First-principles data

formula, space group, case, experiment, functional, result
mullite-type Bi2Ga4O9, -, -, band gap = 2.75 eV (powder), vdW-DF-cx, calculated electronic band gap 2.85 eV
Ag2CrO4, Pnma, -, formation enthalpy = -732 kJ/mol (298 K), r²SCAN+D4, formation energy from the elements -1.20 eV atom⁻¹
orthorhombic NiSi, "Pnma, orthorhombic", -, -, r²SCAN+rVV10, elastic modulus C33 255 GPa; elastic modulus C44 123 GPa; elastic modulus C66 145 GPa
CsCl-type TmCd, Pm-3m, -, volume = 24.21 Å³/atom (diffraction), MS2, atomic volume 24.1 Å^3/atom
V, "Im-3m, cubic", -, -, optB86b-vdW, net magnetic moment μ 0.00 μ_B/atom
antifluorite Li2O, -, -, "Young's modulus = 140 GPa (ceramic), C11 = 202 GPa (300 K, inelastic neutron scattering), C12 = 25 GPa", PBE+D3, effective isotropic shear modulus μ 78.7 GPa; polycrystalline elastic modulus E 183 GPa; aggregate Poisson's ratio 0.161; elastic modulus C11 220 GPa; elastic modulus C12 24.9 GPa; elastic modulus C13 24.9 GPa
Cs5P5Se12, P-4, on the r2SCAN+rVV10 structure, "optical gap = 2.17 eV (approximate, absorption edge)", mTASK, calculated minimum direct energy gap 2.53 eV
MnGa4, "Im-3m, cubic", -, "ordered moment = 0.8 μB (cubic PtHg4 type, for Mn, 1.5 K, neutron powder diffraction)", HSE06+D3, spin moment of manganese 2.65 μB
rhombohedral BiFeO3, "R3c, rhombohedral", -, "bulk modulus = 100 GPa (powder, synchrotron XRD in a diamond anvil cell at room temperature)", "PBE+U, Reuss's bound, as under hydrostatic pressure", compression modulus 94 GPa
rhombohedral Bi2Se3, "R-3m, rhombohedral", -, -, SCAN, elastic modulus C33 23.0 GPa; elastic modulus C44 16.2 GPa; elastic modulus C66 29.5 GPa
In6S7, "P21/m, monoclinic", geometry: r2SCAN, "band gap = 0.64 eV (single crystal, electrical conductivity and Hall coefficient against temperature)", "r²SCAN with independent particles and HSE06's gap, where absorption reaches 1 per μm", calculated optical gap E_opt 1.19 eV
ErPO4, "I41/amd, tetragonal", -, volume = 11.73 Å³/atom (diffraction), vdW-DF2, atomic volume 12.4 Å^3/atom